Calculations on trigonal Sn2As2Te5 (P-3m1, #164) (biaxially strained by -1% in the (0001) plane) with rev-vdW-DF2 yield a strain-induced change in total energy of 1.382 meV/atom and an average in-plane stress (tensile positive) of -0.747 GPa. Calculations on In2Al5Sb6As (R3m) (-1.5% biaxial strain in the (0001) plane) with PBEsol yield a volume per atom of 29.2 A^3/atom. Calculations on monoclinic ZrMoWO8 (Cm, #8) (+1.5% uniaxial deformation along [010]) with HSE06 yield a calculated band gap of 4.20 eV. Experimentally, Ni2MnIn (Fm-3m) has a volume of 13.96 Å³/atom (diffraction). With PBEsol, we obtain for L21 Ni2MnIn a volume per atom of 13.2 A^3/atom. With PBEsol, we obtain for tetragonal Sc2HfPd (P4/mmm, #123) a density of states within about 0.2 eV of the Fermi energy of 1.141 states/eV per atom, an average v_F of 2.912 10⁵ m/s, an arithmetic mean of the Voigt and Reuss shear moduli of 46.12 GPa, a polycrystalline Young's modulus (Hill) of 119.5 GPa, a C11 of 166.8 GPa and a C12 of 62.07 GPa. Experiment gives unstrained TaSe2 (P63/mmc) a band gap of 0 eV (a metal, no gap). With OFR2, we obtain for 2H-TaSe2 (P63/mmc) (-3% uniaxial strain along [11-20]) a calculated band gap of 0.00 eV. With PBEsol, we obtain for MgNi2Al (P4/mmm) (remark: without LO-TO splitting) a highest phonon wavenumber at q = 0 (without LO–TO splitting) of 326 1/cm. With PET-OMat-S (machine-learned potential), we obtain for rhombohedral Ti2SbBi (R-3m, #166) a bulk modulus of 75 GPa. Calculations on monoclinic Hf2Ta3As4 (Cm, #8) with r2SCAN yield a ΔE_f of -0.63 eV per atom. With PBEsol, we obtain for rhombohedral PbZn6Te7 (R3m, #160) a ΔE_f of -0.33 eV per atom. With SevenNet-0 (machine-learned potential), we obtain for SnCdO2 (P21/m) a ΔE_f of -1.14 eV per atom. Calculations on rhombohedral NaTaO2 (R3m, #160) with r2SCAN yield a calculated smallest direct gap of 2.068 eV. Calculations on SnGe2S4Te2 (Cm) with r2SCAN+rVV10 yield a mean first-shell distance at the Ge site of 2.608 angstrom. With MACE-MPA-0 (machine-learned potential), we obtain for orthorhombic ZrNiSi3 (Cmmm, #65) (remark: without LO-TO splitting) a highest phonon wavenumber at q = 0 (without LO–TO splitting) of 475 1/cm. Calculations on orthorhombic RhCoPtAl (Pmmm, #47) (UUD spin structure) with HSE06 yield a total magnetic moment per atom of 0.22 μB per atom. Calculations on orthorhombic YAuOSe (Cmme, #67) with SevenNet-l3i5 (machine-learned potential) (remark: without LO-TO splitting) yield a highest phonon wavenumber at q = 0 (without LO–TO splitting) of 465 1/cm.